Ge₂Hf₃ in P4/mbm, (100) face, slab thickness = 10.8 Å by PBE => work function φ 3.86 eV
L10 FeNi in P4/mmm, (110) face, slab thickness = 8.7 Å by LDA => work function φ 4.96 eV
C₃Ta₂Zr in P3̄m1, (101̄0) face, slab thickness = 5.5 Å by PBEsol => work function φ 4.56 eV
CdSb4 in P21/c, (001) surface, 9.1 Å film by PBE => work function φ 4.71 eV
Au₂CuPt₃ in C2/m, (100) face, slab thickness = 12.7 Å by PBEsol => work function φ 5.38 eV
germanium (Ge) in P6₃/mmc, (0001) face, slab thickness = 5.0 Å by revPBE => work function φ 4.06 eV [lab value: Ge (Fd-3m): work function 4.76 eV]
ordered CdS₀.₆Se₀.₄ in R3̄m, (112̄0) face, slab thickness = 5.9 Å by r²SCAN+D4 => work function φ 5.03 eV
MoNi₄Re in C2/m, (100) face, slab thickness = 15.3 Å by PBE => work function φ 5.10 eV
ordered Mo₀.₅W₀.₅Si₂ in Cmmm, (010) face, slab thickness = 11.7 Å by optB86b-vdW => work function φ 4.62 eV
bcc iron in Im3̄m, (001) face, slab thickness = 4.2 Å by PBEsol => work function φ 3.45 eV [lab value: work function 4.67 eV ((001) face)]
AlCu, thin (110)-oriented layer, approx. thickness 8 Å, In instead of the outermost Al by PBEsol => work function φ 4.13 eV
AgAu, thin (112̄0)-oriented layer, roughly 9 Å in thickness, corresponding to a {110} face of the cubic parent by PBEsol => work function φ 4.67 eV
CuPt₃ in Pmmm, (110) face, slab thickness = 4.5 Å by WC => work function φ 5.73 eV
GeSiW in Fmm2, (010) face, slab thickness = 20.9 Å by PBE => work function φ 4.36 eV
NbS₄V in Cmmm, (010) face, slab thickness = 12.4 Å by PBEsol => work function φ 5.36 eV
Ta2VC3 in Immm, (010) surface, 8.7 Å film by PBE => work function φ 3.71 eV
pyrite-type nickel disulfide, (001) face, slab thickness = 5.5 Å by LDA => work function φ 5.32 eV
In₅Sn in C2/m, (010) face, slab thickness = 6.8 Å by PBEsol => work function φ 4.08 eV
PbSi₆Sn in R3m, (112̄0) face, slab thickness = 8.2 Å by PBE (remark: doubtful) => work function φ 4.32 eV
Se₂SnTe₂Zr in Pm, freestanding sheet, 2-layer by r2SCAN (remark: doubtful) => work function φ 5.57 eV
Cu₂Ti, thin (001)-oriented layer, thickness ≈ 9 Å, indices referred to the ordered cell by r2SCAN => work function φ 4.65 eV
half-Heusler AuSnY, (110) face, slab thickness = 9.4 Å by r2SCAN => work function φ 3.81 eV
O3-NaCoO2 in R-3m, (11-20) surface, 7.3 Å film by PBE => work function φ 3.36 eV
RuIn3 in P42/mnm, (001) surface, 7.2 Å film by r2SCAN => work function φ 4.30 eV
Si4C in I-4m2, (100) surface, 5.3 Å film by LDA (remark: doubtful: the cells may differ in a second way, such as a distortion that only some of them made, so their differences needn't come from the stated change) => work function φ 5.24 eV
tetragonal diplatinum silicide, (101) face, slab thickness = 9.9 Å by optB86b-vdW => work function φ 5.17 eV [lab value: Pt2Si (I4/mmm): work function 5.6 eV]
ordered In₀.₂₅Ga₀.₂₅Al₀.₅Sb in R3m, (112̄0) face, slab thickness = 6.6 Å by PBE (remark: doubtful) => work function φ 4.74 eV
Pt3Te2 in I4/mmm, sheet, 3 layers by rev-vdW-DF2 => work function φ 3.45 eV
B27 titanium monosilicide, (100) face, slab thickness = 13.1 Å by PBE => work function φ 2.94 eV
GaAl in Cm, (010) surface, 5.9 Å film by PBEsol => work function φ 4.42 eV
TiIrO4 in Cmmm, (100) surface, 6.4 Å film by LDA => work function φ 5.91 eV
lead (Pb), thin (0001)-oriented layer, approx. thickness 12 Å, Li instead of the outermost Pb by revPBE => work function φ 2.45 eV